Crystal & Space group & System & Theory & Remark & Calculated E$_{g}$ (direct) [eV] & observed \\
\hline
As2 K3 S8 Sm1 & No. 15 & - & HSEsol & 4f levels left out & 2.96 & band gap 2.2 eV (UV/vis/NIR spectroscopy) \\
cadmium tin diphosphide chalcopyrite & - & - & HSEsol & - & 1.20 & band gap 1.17 eV (chalcopyrite, direct, lowest interband transition A) \\
K2 Se6 Sn2 Zn1 & No. 130 & structure from r2SCAN with the rVV10 vdW correction & r²SCANh & - & 2.54 & - \\
Cs2Hg3S4 & Ibam & - & vdW-DF3-opt2 & - & 1.74 & band gap 2.81 eV (direct) \\